compound	symmetry	method	volume [Å³/atom]	expt.
K2AuBi	Cmcm, No. 63	r2SCAN+rVV10	34.2	-
Rb2ZnGeTe4	I-42m, No. 121	r2SCAN+rVV10	33.4	-
Ca3Au	Pnma	r2SCAN	32.9	volume = 33.03 Å³/atom (diffraction)
WGe2	Pnma, No. 62	r2SCANh	15.6	-
Mg3Pt3Zn2	Immm, No. 71	r2SCAN	15.2	-
mullite-type Bi2Ga4O9	-	r2SCAN	13.1	volume = 13.00 Å³/atom (diffraction)
Cu2CdGeTe2Se2	C2, No. 5	r2SCAN+rVV10	25.4	-
Mn5Fe3	Cmmm, No. 65	r2SCAN	12.7	-